DFT results

ordered Hf₂Fe₂CuRhAl₀.₅In₁.₅ (space group Fmm2) by r²SCAN (remark: doubtful) → cell volume per atom 16 Å^3/atom
PtAl₂ (space group I4/mmm) by SCAN → cell volume per atom 15 Å^3/atom; vs measured: PtAl2 (Fm-3m): volume = 17.20 Å³/atom (diffraction)
ordered In₀.₂Al₀.₈P₀.₈As₀.₂ (space group R3m) by r²SCAN → cell volume per atom 22 Å^3/atom
NaHSe (space group P2₁/m) by PET-OMAD-S (machine-learned potential) → cell volume per atom 19 Å^3/atom
Ti₃S₄SeTe (space group P3m1) by LDA → cell volume per atom 19 Å^3/atom
ilmenite-type NiTiO₃ by PBEsol → cell volume per atom 10 Å^3/atom; vs measured: volume = 10.08 Å³/atom (diffraction)
C₅H₁₀CdN₄O₄S₂ (space group P2₁2₁2₁), external pressure of 6 GPa by r2SCAN+D4 → cell volume per atom 9 Å^3/atom
BiSb₂Te₄ (space group R3̄m) by rVV10 → cell volume per atom 35 Å^3/atom
Ba3P2O2Se6 (space group P-3m1) by r²SCAN → cell volume per atom 28 Å^3/atom
ordered Ti₂Zn₀.₅Cd₀.₅ (space group Pmmn) by HISS → cell volume per atom 17 Å^3/atom
4H-ZnS (space group P6₃mc), +2% [0001] uniaxial strain by Stillinger-Weber (force field) → cell volume per atom 20 Å^3/atom; vs measured: unstrained ZnS (4-layer polytype, P63mc): volume = 19.81 Å³/atom (diffraction)
MgAl10O16 (space group R3m), +0.8% uniaxial strain along [1-100] by HSE06 → cell volume per atom 9 Å^3/atom
MgTe (space group F4̄3m) by HSE06+D3 → cell volume per atom 33 Å^3/atom; vs measured: MgTe (P63mc): volume = 33.00 Å³/atom (diffraction)
HfRh₅ (space group Cmmm) by PET-OMAD-S (machine-learned potential) → cell volume per atom 14 Å^3/atom
RuIr₃O₈ (space group Immm) by PBEsol → cell volume per atom 11 Å^3/atom
PbCdSTe (space group R3m) by PBEsol → cell volume per atom 26 Å^3/atom